compound	space group	experimental value	theory	result
TcZnF6	P-31c	-	r²SCAN shifted to the HSE06 gap	index of refraction at 589 nm for light polarized perpendicular to the c-axis 1.64; c-axis refractive index at 589 nm 1.66
Cu2RbH3Se2O10	C2/m	-	r²SCAN shifted to the HSE06 gap	n(589 nm) at 26° from c 1.70; index of refraction for b-polarized light (589 nm) 1.72; refractive index at 589 nm for light polarized at 52° to a 1.79
calcium metaniobate	C2/m	CaNb2O6 (Pbcn): refractive index = 2.19 (along c, immersion in S-Se melts); CaNb2O6 (fersmite, Pbcn): refractive index = 2.08 (at 589 nm, middle principal value, natural mineral, about 6 wt% rare-earth oxides and 2 wt% TiO2)	r²SCAN shifted to the HSE06 gap	c-axis refractive index at 589 nm 1.98; index of refraction for b-polarized light (589 nm) 2.00; refractive index at 589 nm normal to the bc plane 2.15
AuPtF6	P-1	-	r²SCAN shifted to the HSE06 gap	refractive index at 589 nm for light polarized at 56° to a 1.93; index of refraction at 589 nm along a principal axis tilted 37° from b 2.03; n(589 nm) at 14° from c 2.16
Mn2Ti3VP6O24	P1	-	r²SCAN+U shifted to the HSE06 gap	n(589 nm) at 34° from c 1.65; refractive index at 589 nm for light polarized at 57° to a 1.80; index of refraction at 589 nm along a principal axis tilted 55° from b 1.81
niobium oxide trifluoride	P212121	-	r²SCAN shifted to the HSE06 gap	na(589 nm) 1.78; index of refraction for b-polarized light (589 nm) 1.88; c-axis refractive index at 589 nm 1.81
NpCoKCl6	P312	-	r²SCAN+U+rVV10 shifted to the HSE06 gap	index of refraction at 589 nm for light polarized perpendicular to the c-axis 1.77; c-axis refractive index at 589 nm 1.69
C2H5CuO4P	P21/c	-	r²SCAN+rVV10 shifted to the HSE06 gap	refractive index along c* at a wavelength of 589 nm 1.59; index of refraction for b-polarized light (589 nm) 1.66; na(589 nm) 1.70
RbLuGeS3	P21/m	-	r²SCAN+rVV10 shifted to the HSE06 gap	n(589 nm) at 15° from c 2.36; refractive index at 589 nm for light polarized at 36° to a 2.65; index of refraction for b-polarized light (589 nm) 3.24
CuCaKCl4	P21/m	-	r²SCAN+rVV10 shifted to the HSE06 gap	index of refraction for b-polarized light (589 nm) 1.73; n(589 nm) at 31° from c 1.75; refractive index at 589 nm for light polarized at 12° to a 1.78
IrBa3O6	C2/m	-	r²SCAN shifted to the HSE06 gap	index of refraction for b-polarized light (589 nm) 2.51; c-axis refractive index at 589 nm 2.51; refractive index at 589 nm normal to the bc plane 2.70
Rb5CuSb2	R-3m	-	r²SCAN+rVV10 shifted to the HSE06 gap	index of refraction at 589 nm for light polarized perpendicular to the c-axis 2.95; c-axis refractive index at 589 nm 3.86
Mn2BaSe3	Cmcm	-	r²SCAN+rVV10 shifted to the HSE06 gap	na(589 nm) 2.74; index of refraction for b-polarized light (589 nm) 2.67; c-axis refractive index at 589 nm 2.92
K2BaPuO4	P2/m	-	r²SCAN shifted to the HSE06 gap	n(589 nm) at 40° from c 1.78; index of refraction for b-polarized light (589 nm) 1.88; refractive index at 589 nm for light polarized at 19° to a 1.95
Ag2BaSiSe3S	P1	-	r²SCAN+rVV10 shifted to the HSE06 gap	refractive index at 589 nm for light polarized at 46° to a 2.58; index of refraction at 589 nm along a principal axis tilted 51° from b 2.75; n(589 nm) at 56° from c 2.78
PuLiClF4	C2/m	-	r²SCAN shifted to the HSE06 gap	index of refraction for b-polarized light (589 nm) 1.60; n(589 nm) at 3° from c 1.72; refractive index at 589 nm for light polarized almost perpendicular to the bc plane 1.86